First-principles data

1. orthorhombic perovskite silver niobate [No. 57]: r2SCAN+D3 cell parameter a 5.548 Å, lattice parameter b 5.611 Å, c 15.544 Å [lab value: a = 5.546, b = 5.603, c = 15.636 Å (292 K, diffraction, on the paper's own axes)]
2. CaAl2Si2O7(OH)2·H2O [No. 63]: HSE06 hybrid DFT cell parameter a 5.835 Å, lattice parameter b 8.840 Å, c 13.126 Å [lab value: a = 5.854, b = 8.797, c = 13.139 Å (diffraction, on the paper's own axes)]
3. barium manganese arsenide [No. 139]: DFT-LDA cell parameter a 3.790 Å, c 13.073 Å [lab value: a = 4.169, c = 13.473 Å (tetragonal ThCr2Si2-type, single crystal, 293 K, single-crystal x-ray diffraction)]
4. sodium hexatitanate [No. 12]: DFT (PBE) cell parameter a 15.265 Å, lattice parameter b 3.752 Å, c 9.284 Å, angle β between lattice vectors a and c 99.23 deg
5. 8H hexagonal perovskite LiBa4Ta3O12: RPBE cell parameter a 5.899 Å, c 19.512 Å [lab value: a = 5.802, c = 19.085 Å (8H perovskite)]
6. cerium monosilicide [No. 62]: DFT (PBE) cell parameter a 8.189 Å, lattice parameter b 3.894 Å, c 5.861 Å [lab value: a = 8.3, b = 3.955, c = 5.952 Å (diffraction, on the paper's own axes)]
7. iridium: r2SCAN meta-GGA cell parameter a 3.844 Å [lab value: a = 3.839 Å (293 K)]
8. K3Nb2AsSe11 [Cc]: r2SCAN+D3 cell parameter a 14.921 Å, lattice parameter b 12.853 Å, c 9.937 Å, angle β between lattice vectors a and c 100.74 deg
9. alpha-titanium silicon carbide: AM05 cell parameter a 3.036 Å, c 17.575 Å [lab value: a = 3.07, c = 17.67 Å]
10. chalcopyrite silver aluminum selenide [No. 122]: r2SCAN+D3 cell parameter a 5.972 Å, c 10.854 Å [lab value: a = 5.968, c = 10.77 Å (chalcopyrite, 298 K)]
11. β-gallium(III) selenide: MS2 cell parameter a 6.725 Å, lattice parameter b 11.801 Å, c 6.684 Å, angle β between lattice vectors a and c 108.66 deg [lab value: a = 6.661, b = 11.652, c = 6.649 Å (X-ray powder diffraction, on the paper's own axes)]
12. copper aluminate spinel: BLYP cell parameter a 8.227 Å [lab value: a = 8.086 Å (cubic spinel, 298 K)]
13. Ca10Ge16B6O51 [Pba2]: vdW-DF3-opt2 cell parameter a 15.147 Å, lattice parameter b 26.424 Å, c 4.737 Å
14. Ru2Ge3 [No. 116]: revPBE+D3 cell parameter a 5.704 Å, c 9.182 Å [lab value: a = 5.709 Å (tetragonal Ru2Si3 type, x-ray diffraction)]
15. Pb3BiV3O12 [Cc]: LAK cell parameter a 10.915 Å, lattice parameter b 15.435 Å, c 9.443 Å, angle β between lattice vectors a and c 125.27 deg
16. SmBiW2O9 [No. 62]: vdW-DF3-opt2 cell parameter a 32.558 Å, lattice parameter b 5.687 Å, c 3.981 Å [lab value: a = 32.38, b = 5.664, c = 3.996 Å (293 K, diffraction, on the paper's own axes)]